DFT results

- LiHoAl2 (space group Fm-3m): DFT-r2SCAN volume 19.8 Å³/atom
- Ba2CuSbF2 (space group P63/mmc): DFT-r2SCAN volume 24.6 Å³/atom
- Ag2PbMgSe4 (space group I-4): r²SCAN+rVV10 volume 27.7 Å³/atom
- molybdenum phosphide (space group P63/mmc): DFT-PBEsol volume 14.1 Å³/atom; vs measured: MoP (P-6m2): volume = 14.35 Å³/atom (diffraction)
- lead tellurite (space group P21/m): rev-vdW-DF2 volume 17.2 Å³/atom; vs measured: PbTeO3 (C2/c): volume = 17.46 Å³/atom (295 K, diffraction)
- NaAlF4 (space group Pnma): DFT-r2SCAN volume 11.6 Å³/atom; vs measured: NaAlF4 (Cmcm): volume = 11.86 Å³/atom (293 K, diffraction)
- Ba3WO6 (space group R-3): DFT-r2SCAN volume 17.0 Å³/atom
- Th2Au2Al (space group P4/mbm): DFT-r2SCAN volume 24.4 Å³/atom
- ThCo2Ir3 (space group P6/mmm): DFT-r2SCAN volume 16.3 Å³/atom
- half-Heusler HfCoBi (space group F-43m): r²SCAN+rVV10 volume 19.2 Å³/atom
- scheelite-type barium molybdate: DFT-HSE06 volume 16.9 Å³/atom; vs measured: volume = 16.67 Å³/atom (298 K, diffraction)
- LiN3 (space group P6/mmm): DFT-r2SCAN volume 14.3 Å³/atom